Computed values

In the lab, undoped Pb3O4 (P42/mbc) shows a band gap of 2.1 eV (powder, optical).
Task: estimate the DFT-PBEsol result for Fe substituting for Pb (3-fold site) in Pb3O4 (space group P42/mbc) (1 in 12) (remark: doubtful: the moment doesn't fit the electron count, so bands are partly filled on this k-mesh).
Answer: theoretical width of the largest electronic gap close to EF 0.634 eV and theoretical HOMO-LUMO energy gap ΔEHL 0.000 eV

Q: What does DFT-r2SCAN give for CoNi7 (space group Fm-3m)?
A: The average DOS within approximately ±0.4 eV of the Fermi level is 1.001 states/eV per atom, the spin polarisation in the vicinity of the Fermi level is -74.85 % and the max. atomic spin moment ms is 1.940 Bohr magnetons.

Q: What does DFT-PBEsol give for a neutral Te antisite on the Y site (Te_Y) (site 2 of 2) in S2Te3Y6Zn (space group C2/m) (supercell size: 36 atoms)?
A: The average DOS within approximately ±0.4 eV of the Fermi level is 0.438 states/eV per atom.

Q: What does DFT-HSE06 give for a (001)-oriented surface of Co3Fe2Ni4 (space group C2/m) (10.5-Å-thick slab)?
A: The magnetic moment is 1.7 Bohr magnetons per atom.

Task: estimate the DFT-r2SCAN result for the neutral C interstitial (C_i) in ordered Hf1.5Zr1.5NbN4 (space group C2/m) (supercell size: 48 atoms).
Answer: average DOS within approximately ±0.4 eV of the Fermi level 0.295 states/eV per atom

Q: What does DFT-HSE06 give for a (110)-oriented surface of Mo3Ta2V (space group P4/mmm) (8.9-Å-thick slab)?
A: The work function is 4.7 eV.

Q: What does DFT-HSE06 give for lead orthogermanate (space group Fddd)?
A: The enthalpy of formation is -1.3 eV/atom.

Task: estimate the DFT-PBEsol result for a (0001)-oriented surface of Co2Fe2Mn3 (space group R-3m) (13.9-Å-thick slab).
Answer: average DOS within approximately ±0.2 eV of the Fermi level 1.651 states/eV per atom

Task: estimate the MACE-MPA-0 (machine-learned potential) result for the (100) surface of LaIr2Ge2 (space group P4/nmm) (6.4 Å film).
Answer: surface energy 1.2 J/m²

Task: estimate the DFT-HSE06 result for a (100)-oriented surface of GaNiV4 (space group Cmmm) (5.9-Å-thick slab).
Answer: theoretical Eg 0.0 eV

Q: What does DFT-r2SCAN give for a neutral vacancy on the Br sublattice (V_Br) (5-fold site) in Br6Rb2Zr (space group I4/m) (supercell size: 36 atoms)?
A: The total magnetic moment per cell is 1 Bohr magnetons and the max. atomic spin moment ms is 0.341 Bohr magnetons.

Task: estimate the vdW-DF result for a (001)-oriented surface of Al2GaMg2 (space group P2/m) (13.8-Å-thick slab) (remark: doubtful: it includes the strain energy of another functional's geometry).
Answer: surface energy 0.8 J/m²

Q: What does DFT-PBEsol give for Ge at the Si position (Ge_Si) (site 4 of 4) in ordered Zr0.5Ti0.5PdSi2 (space group Pm) (doped with 25% germanium)?
A: The average DOS within approximately ±0.4 eV of the Fermi level is 0.444 states/eV per atom.

Q: What does DFT-HSE06 give for Ta at the Sr position (Ta_Sr) in distrontium stannate (space group Cmce) (1 out of 8)?
A: The substitution energy E_sub is 2.9 eV.

Task: estimate the mBEEF result for a neutral N interstitial in CaPt3B (space group P-6m2) (30-atom cell).
Answer: average DOS within approximately ±0.4 eV of the Fermi level 0.293 states/eV per atom

Q: What does DFT-r2SCAN give for Hf3Te (space group I-4)?
A: The V/N is 22 Å^3/atom.

Task: estimate the DFT-r2SCAN result for Mn at the Mg position (Mn_Mg) in LaMg4Sr (space group F-43m) (1 out of 16).
Answer: average DOS within approximately ±0.4 eV of the Fermi level 0.779 states/eV per atom, spin polarisation in the vicinity of the Fermi level -4.53 %, total magnetic moment per cell 4.634 Bohr magnetons and max. atomic spin moment ms 4.638 Bohr magnetons

Q: What does r2SCAN+rVV10 give for a neutral H interstitial in Si6Ge5Sn (space group P-4m2) (24-atom cell, from the pure elements)?
A: The formation energy is 1.5 eV.

Q: What does DFT-r2SCAN give for a neutral vacancy on the P sublattice (V_P) (site 3 of 4) in ordered In0.25Al0.75P (space group R3m) (supercell size: 32 atoms) (remark: doubtful: the moment doesn't fit the electron count, so bands are partly filled on this k-mesh)?
A: The total magnetic moment per cell is 0.778 Bohr magnetons and the max. atomic spin moment ms is 0.073 Bohr magnetons.

Q: What does DFT-HSE06 give for a (010)-oriented surface of Pb3Se2SnTe2 (space group Cm) (11.0-Å-thick slab)?
A: The ionisation energy is 4.7 eV.

Task: estimate the DFT-PBEsol result for BaSrMg4Ti4O14 (space group Cm).
Answer: enthalpy of formation -3.0 eV/atom

Q: What does HISS give for an isolated sheet of Ge2PtS2Te2?
A: The ionisation energy is 6.6 eV.

Task: estimate the DFT-r2SCAN result for Mg5CdY8Ag2 (space group I4/mmm).
Answer: density 4.569 g/cm3, average nearest-neighbor distance 3.225 Å, lattice parameter a 5.296 Å, c 30.08 Å, mean interatomic distance between magnesium and its 8 nearest neighbouring atoms 3.279 Å and mean interatomic distance between cadmium and its 8 nearest neighbouring atoms 3.263 Å

Task: estimate the HSEsol result for a (101)-cut slab of Pd4Si (≈9 Å thick, Pd → Au substitution at the outermost Pd sites).
Answer: theoretical Eg 0.0 eV